Calculations on In2Al4As5P [P3m1] with DFT (PBEsol) yield a bulk elastic modulus of 68 GPa. Calculations on Cu1 Ni6 Ru1 [P4/mmm] with DFT-LDA yield a magnetization M of 0.0 μB/atom. With DFT-LDA, we obtain for Li2MnCl4 [I-42m] (+0.8% biaxial strain in the (001) plane) an atomic volume of 21 Å³/atom. With r2SCAN meta-GGA, we obtain for Ga5 Pb1 Sr5 [P-6m2] a DOS within ~0.4 eV of EF of 0.339 states/eV per atom. With HSE06 hybrid DFT, we obtain for CaGeTe2 [Fd-3m] an atomic volume of 30 Å³/atom. With DFT (PBEsol), we obtain for Cs3 K1 O6 Rb2 [Imm2] ((001) in-plane biaxial strain of -1.2%) a direction-averaged hole mass mh (harmonic mean) of 1.806 mₑ, a total energy per atom referenced to zero strain of 1.386 meV per atom and a direction-averaged in-plane stress σip (positive for tension) of -0.650 GPa. With PBEsol+DMFT, we obtain for Ag1 Al3 Ni1 Pt1 Zr3 [P-6] a computed energy band gap of 0.0 eV. With r2SCAN meta-GGA, we obtain for Cr2 Cu1 Pt9 [I4/mmm] (I4/mmm ordered phase, 67% dissimilar pairs) a magnetization M of 0.4 μB/atom. Calculations on Cl8 O1 P1 Sb1 [Pnma] (at p = 1.5 GPa) with PET-OMat-S+D3(BJ) (machine-learned potential) yield an atomic volume of 24 Å³/atom. Measurements on Cl8 O1 P1 Sb1 (Pnma) at ambient pressure find a volume of 26.86 Å³/atom (diffraction). Calculations on Ca1 Te1 [Pm-3m] with HSE06 hybrid DFT yield an atomic volume of 30 Å³/atom. Experiment gives Ca1 Te1 (Fm-3m) a volume of 31.93 Å³/atom (diffraction). With PBEsol+SOC, we obtain for Cu4 Nb3 [I4/mmm] a DOS within ~0.2 eV of EF of 0.698 states/eV per atom. With evGW@r2SCAN, we obtain for B2 Cd1 O4 [I4/m] (ε = -3.6% along [001], all other strain components zero) a computed smallest direct gap of 6.564 eV. Calculations on Mo1 O6 Ti1 V2 [R3] with r2SCAN meta-GGA (remark: doubtful: it includes the strain energy of another functional's geometry) yield a formation energy of -2.6 eV per atom. Calculations on O1 Se3 Te1 [P1] (at p = 2 GPa) with HSE06 hybrid DFT yield a computed energy band gap of 1.5 eV. Calculations on Bi2 Hf4 In1 Zr2 [Amm2] with DFT-LDA yield a formation energy of -0.2 eV per atom. Calculations on columbite CdNb2O6 with r2SCAN meta-GGA (remark: doubtful) yield an average electron effective mass of 4.01 mₑ. Calculations on As2 Ga1 In4 Sb3 [I-4m2] (+2% uniaxial deformation along [100]) with r2SCAN meta-GGA yield an atomic volume of 31 Å³/atom. Calculations on Co1 Cr3 [Pm-3n] (+0.8% uniaxial deformation along [001]) with DFT (PBEsol) yield a magnetization M of 0.3 μB/atom. Calculations on Mg1 Pb1 S2 [Pmmn] with r2SCAN meta-GGA yield a formation energy of -1.1 eV per atom. With DFT (PBEsol), we obtain for Al3 Ni1 Pd1 Pt1 Zr3 [P-62c] a DOS within ~0.4 eV of EF of 0.484 states/eV per atom and a ΔE vs. P-6 order of -1.692 meV per atom. Calculations on Ni3 Ru1 Y4 [P4/mmm] with r2SCAN+rVV10 yield an atomic volume of 19 Å³/atom. Calculations on TaNbCo4Mo2 [P-4m2] (+1% biaxial strain in the (001) plane) with OFR2 yield a DOS within ~0.2 eV of EF of 1.345 states/eV per atom. Calculations on Zn5Se4Te [Immm] with r2SCAN meta-GGA yield an atomic volume of 20 Å³/atom. With DFT (PBEsol), we obtain for Hg5 Pb3 Te8 [P3m1] a computed energy band gap of 0.0 eV. Calculations on Cu2 Ga2 S1 Se2 Te1 [P1] with PET-OMAD-S (machine-learned potential) yield an atomic volume of 22 Å³/atom. With BEEF-vdW, we obtain for Ga5 Sc4 Sr1 [P4/mmm] a computed energy band gap of 0.0 eV. Calculations on MoW6 [C2/m] with MACE-MPA-0 (machine-learned potential) yield an arithmetic mean of the Voigt and Reuss shear moduli of 146.9 GPa, a VRH-averaged elastic modulus E of 387.9 GPa, a ν_VRH of 0.320, a polycrystalline longitudinal sound velocity of 5.581 km s⁻¹, a transverse sound velocity vt of the polycrystalline aggregate of 2.872 km s⁻¹ and an elastic-constant Debye temperature TD of 380.2 K. Calculations on CH4N2Se [P4/nmm] (at 2 GPa) with rev-vdW-DF2 yield an average electron effective mass of 0.80 mₑ. Calculations on Co1 Ge1 Ir1 Sc1 [F-43m] with DFT (PBEsol) (remark: without LO-TO splitting) yield a top zone-centre optical mode of 288 1/cm. Calculations on Cd4 Hg2 S3 Se3 [P3m1] ((0001) in-plane biaxial strain of +1.6%) with HSE06 hybrid DFT yield a computed smallest direct gap of 0.956 eV, a total energy per atom referenced to zero strain of 3.749 meV per atom and a direction-averaged in-plane stress σip (positive for tension) of 1.470 GPa. Calculations on In1 Re5 [Cmmm] with optB88-vdW yield a DOS within ~0.2 eV of EF of 1.030 states/eV per atom. Calculations on Ni1 Ru1 Si1 [P4/nmm] with r2SCAN meta-GGA yield a density of 8.502 g cm⁻³, an average nearest-neighbor distance of 2.341 Å, a length of lattice vector a of 3.484 Å, a c-axis length of 6.046 Å and a mean Ru-site bond distance (CN = 13) of 2.746 Å.